First-principles data

According to MACE-MPA-0 (machine-learned potential), MgZr8 [P6/mmm] has a bulk modulus of 87 GPa. At the DFT (PBEsol) level, K2SrZn2S4 [C2/m] shows a bulk modulus of 25 GPa. At the PET-OMat-S (machine-learned potential) level, CsHg2GaTe4 [I222] shows a bulk modulus of 9 GPa. According to DFT (PBEsol), MgNiO2 [Pmmm] has a bulk modulus of 189 GPa. At the DFT (PBEsol) level, CaLu2O4 [Fd-3m] shows a bulk modulus of 128 GPa. At the DFT (PBEsol) level, Ga2Al5As4Bi3 [R3m] shows a bulk modulus of 55 GPa. At the MACE-MPA-0 (machine-learned potential) level, NiF3 [Pm-3m] (at the lattice parameters of TiF3) shows a bulk modulus of 45 GPa. At the r2SCAN meta-GGA level, Ag4PbBi [F-43m] shows a bulk modulus of 74 GPa. According to DFT (PBEsol), BaSrScTiO6 [F-43m] has a bulk modulus of 154 GPa. Measurements on Sn (Fd-3m) find a bulk modulus of 43 GPa (diamond cubic (alpha)). At the GFN1-xTB (tight binding) level, diamond cubic Sn shows a bulk modulus of 59 GPa. According to DFT (PBEsol), In4AlP3Sb2 [Imm2] (on the lattice of In4AlAs3Sb2) has a bulk modulus of 43 GPa. According to DFT (PBEsol), Li2HgSnS2Se2 [Fmm2] has a bulk modulus of 37 GPa. At the PET-OMat-S (machine-learned potential) level, Mg5VO6 [C2/m] shows a bulk modulus of 143 GPa. According to DFT (PBEsol), InGaAl8As4P6 [Pm] has a bulk modulus of 78 GPa. According to PET-OMAD-S (machine-learned potential), Zr2InN [R3m] has a bulk modulus of 128 GPa. According to HSE06 hybrid DFT, La2Ni4P3 [I-4m2] has a bulk modulus of 135 GPa. At the DFT (PBEsol) level, SrLi2SiTe4 [I222] shows a bulk modulus of 29 GPa. According to PET-OMat-S (machine-learned potential), KIrS2 [P63/mmc] has a bulk modulus of 66 GPa. According to r2SCAN meta-GGA, PdRu [P-3m1] has a bulk modulus of 243 GPa. At the DFT (PBEsol) level, Mg4Zn2S3Te3 [P3m1] shows a bulk modulus of 49 GPa. At the r2SCAN meta-GGA level, Sr2PbO2S2 [C2/m] shows a bulk modulus of 60 GPa. At the HSE06 hybrid DFT level, Zr2MoGe2 [P4/mbm] (on the lattice of Ti2MoGe2) shows a bulk modulus of 288 GPa. At the MACE-MPA-0 (machine-learned potential) level, ordered Cd0.75Hg0.25Se0.25S0.75 [P1] shows a bulk modulus of 47 GPa. At the PET-MAD-S 1.6 (machine-learned potential) level, Mo3Si5Ge [C2] shows a bulk modulus of 178 GPa. According to DFT (PBEsol), TaMo2 [Fd-3m] has a bulk modulus of 251 GPa. According to DFT (PBEsol), BaTiTe3 [P3m1] has a bulk modulus of 42 GPa. According to r2SCAN meta-GGA, half-Heusler MnPtSn [F-43m] has a bulk modulus of 116 GPa. According to SevenNet-0 (machine-learned potential), Ba4Cu2S5O [C2/m] has a bulk modulus of 41 GPa. At the PET-OMAD-S (machine-learned potential) level, Cu5Zn4Pb [P4/mmm] shows a bulk modulus of 100 GPa. According to DFT (PBEsol), BaRh3Sn2 [P6/mmm] has a bulk modulus of 118 GPa. According to rVV10, C8O4Te2 [Pca21] has a bulk modulus of 16 GPa. At the PET-MAD-S 1.6 (machine-learned potential) level, SrMg2Au2Si2 [R-3m] shows a bulk modulus of 70 GPa.